Task: estimate the MACE-MPA-0 (machine-learned potential) result for Mn₅In [No. 65] (uniaxial strain ∥ [010]: -2%).
Answer: volume 13.1 Å³/atom

Task: estimate the PBEsol result for Pt₆Se [No. 166].
Answer: formation energy 0.14 eV/atom

Q: What does LMBJ give for KIrSe₂ [No. 166] (lattice parameters set to KIrS₂ values)?
A: The mean electron effective mass is 0.40 m_e.

Q: What does AM05 give for β-BaHfP₂O₈ (remark: doubtful)?
A: The hole mass (harmonic mean over directions) is 2.490 m_e.

Task: estimate the HSE12s result for ScCo₂Ga [No. 63].
Answer: density of states within about 0.2 eV of the Fermi level 0.323 states/eV per atom, spin polarisation near the Fermi level 15.20 % and largest spin moment on one atom 1.803 μB

Task: estimate the r2SCAN result for Fe₂TeS₆ [No. 136] (pressure: 20 GPa).
Answer: lattice constant a 5.153 Å, lattice constant c 10.61 Å, density 5.089 g/cm³, mean distance to the nearest neighbour 2.193 Å, shortest distance from S to its first shell of neighbours 2.159 Å and longest distance from S to its first shell of neighbours 2.481 Å

Measurements on unstrained V3Al (A15, Pm-3n) find a band gap of 0 eV (a metal, no gap).
Q: What does PBEsol give for V3Al [Pm-3n] (+1.5% biaxial strain in the (001) plane)?
A: The calculated band gap is 0.00 eV.

Q: What does r2SCAN give for LuZr4TiGe4 [P4/m]?
A: The calculated band gap is 0.00 eV.

Task: estimate the PET-OMat-S (machine-learned potential) result for Ni2Co5Cu [Cmmm] (remark: without LO-TO splitting).
Answer: highest zone-center phonon frequency 283 cm-1

Q: What does LDA give for C₄H₉NO₄Se [No. 7]?
A: The calculated band gap is 3.72 eV.

Task: estimate the PBEsol result for UO₃ [No. 19] (under +5.4% shear between [100] and [010]) (remark: without LO-TO splitting).
Answer: highest zone-center phonon frequency 781 cm-1

Task: estimate the PBEsol+DMFT result for InSnCrCl₆ [No. 143].
Answer: largest lasting moment of a d shell in the paramagnet 3.035 μB and largest instantaneous moment of a d shell 3.194 μB

Task: estimate the LDA result for CH₄N₂Se [No. 113] (remark: doubtful: the result may have an error that comes from the set-up or the analysis).
Answer: mean electron effective mass 1.77 m_e

Task: estimate the PBEsol result for In₇GaAs₄Bi₄ [No. 6] (uniaxial strain ∥ [010]: -1%).
Answer: calculated band gap 0.00 eV

Q: What does r2SCAN give for AgCu₃ [No. 12] ((001) in-plane biaxial strain of +2.4%, no out-of-plane cell relaxation)?
A: The mean distance to the nearest neighbour is 2.600 Å, the shortest distance from Ag to its first shell of neighbours is 2.665 Å and the longest distance from Ag to its first shell of neighbours is 2.737 Å.

Q: What does PET-OMat-S (machine-learned potential) give for MnNiSn [F-43m]?
A: The shear modulus (Hill average) is 32.84 GPa, the Young's modulus (Hill average) is 88.22 GPa, the elastic constant C11 is 140.7 GPa, the elastic constant C12 is 70.16 GPa, the elastic constant C44 is 31.33 GPa and the Poisson's ratio (Hill average) is 0.343.

Task: estimate the HSE06 result for Sr₄As₂ClBr [No. 2].
Answer: calculated band gap 1.29 eV

Task: estimate the r2SCAN result for BeZn₂Se₂Te [No. 156] (under biaxial strain of +0.75% in the (101̄0) plane).
Answer: calculated band gap 1.15 eV

Q: What does r2SCAN give for Cs₃RhCl₆ [No. 148] (remark: doubtful)?
A: The hole mass (harmonic mean over directions) is 5.927 m_e.

Task: estimate the r2SCAN result for HfCu₆Sb [No. 123] (lattice parameters set to HfNi₆Sb values).
Answer: mean distance to the nearest neighbour 2.606 Å and mean distance from the Cu site to its 12 nearest neighbours 2.610 Å

Task: estimate the PBEsol result for Ir₇Co [No. 139].
Answer: density of states within about 0.4 eV of the Fermi level 1.102 states/eV per atom, largest spin moment on one atom 1.343 μB and highest zone-centre vibration of the computed cell 219.2 cm⁻¹

Q: What does SOGGA give for KLa2MnO5 [Immm] (spins parallel)?
A: The density of states within about 0.4 eV of the Fermi level is 0.193 states/eV per atom, the spin polarisation near the Fermi level is 84.81 % and the largest spin moment on one atom is 3.576 μB.

Task: estimate the HISS result for TmBi₂O₄Cl [No. 123].
Answer: net magnetic moment 0.25 μB/atom

Task: estimate the r2SCAN result for Zr2Co2Ag [P4/mbm].
Answer: elastic constant C33 214.3 GPa, elastic constant C44 62.10 GPa, Poisson's ratio (Hill average) 0.324, longitudinal speed of sound in a polycrystal 5.166 km/s, transverse speed of sound in a polycrystal 2.635 km/s and elastic Debye temperature 347.6 K

Q: What does RPA@r²SCAN give for RuPdGe₂Si₂ [No. 166]?
A: The formation energy is -0.07 eV/atom.

When CuAlS2 (I-42d) is measured, the volume is 18.38 Å³/atom (diffraction).
Q: What does HSE06 give for CuAlS2 [P63/mmc]?
A: The volume is 18.6 Å³/atom.

Task: estimate the HSE06 result for KNaPuCl6 [Cm] (+3% biaxial strain in the (001) plane, other dimensions held).
Answer: largest spin moment on one atom 4.246 μB

Q: What does r2SCAN give for BaNi2Si [P63/mmc]?
A: The volume is 19.7 Å³/atom.

Task: estimate the PBEsol result for Au₅Ni₂ [No. 139] (pressure: 2 GPa).
Answer: density of states within about 0.2 eV of the Fermi level 0.687 states/eV per atom and spin polarisation near the Fermi level -45.45 %

Q: What does DD-RSH-CAM give for CsNa₂PO₄ [No. 121]?
A: The calculated smallest direct gap is 8.311 eV.

Task: estimate the PBEsol result for Pd₃Cu₂In₂ [No. 12].
Answer: lattice constant a 8.437 Å, lattice constant b 4.128 Å, lattice constant c 6.207 Å, density 10.57 g/cm³, mean distance to the nearest neighbour 2.596 Å and β of the conventional cell 100.7 °

Q: What does mBJ give for SrHOF [No. 186] (under +3% shear between [11̄00] and [112̄0])?
A: The calculated band gap is 8.01 eV.